DFT results

Formula  Space group  Case  Theory  Remark  Result  measured
BaZnOS  Cmcm  -  PBEsol  without LO-TO splitting  highest Γ-point phonon frequency 600 cm^-1  -
Mg2In2Se3Te2  #164  -  r2SCAN+D3(BJ)  -  lowest ω_opt(Γ) (< 0 if imaginary) 22.26 cm^-1  -
CuF3  #12  -  r2SCAN+D3(BJ)  -  a 4.997 Å; lattice constant b 8.643 Å; crystallographic density D_x 4.166 g/cm^3; average nearest-neighbour interatomic distance 1.896 Å; conventional-cell β 110.2 degrees; smallest first-neighbour distance of copper 1.895 Å  -
9R-BaRuO3  -  -3.6% uniaxial strain along [11-20]  r2SCAN  -  lowest ω_opt(Γ) (< 0 if imaginary) 69.63 cm^-1  -
SrYZn4  Immm  -  r2SCAN  -  computed bandgap 0.00 eV  -
Er2BiTe  #166  -  SevenNet-l3i5 (machine-learned potential)  -  formation energy from the elements -1.04 eV atom⁻¹  -
calcium ferrite-type SrIn2O4  -  +1.6% biaxial strain in the (001) plane, other dimensions held  r2SCAN+D3(BJ)  -  computed bandgap 2.38 eV  SrIn2O4 (Pnma): optical gap 3.8 eV (from a Tauc plot, at an unstated temperature, by diffuse reflectance, on a powder)
LaPd4In2  I4/mmm  -  vdW-DF2  -  formation energy from the elements -0.64 eV atom⁻¹  -
C54 TiGe2  -  -2% biaxial strain in the (100) plane  PBEsol  without LO-TO splitting  highest Γ-point phonon frequency 345 cm^-1  -
MgPtCu2  #123  -  PET-OMat-S (machine-learned potential)  without LO-TO splitting  highest Γ-point phonon frequency 300 cm^-1  -
chalcopyrite CuInSe2  #122  -1.6% uniaxial strain along [110]  r2SCAN0  -  computed direct band gap 1.569 eV  unstrained CuInSe2 (chalcopyrite, I-42d): band gap 1.0 eV (298 K)
BiGaF6  #148  +1% biaxial strain in the (11-20) plane, other dimensions held  r2SCAN  doubtful: it relaxed to a cell whose proportions differ from the given one's by over 8%  lowest ω_opt(Γ) (< 0 if imaginary) 110.7 cm^-1  -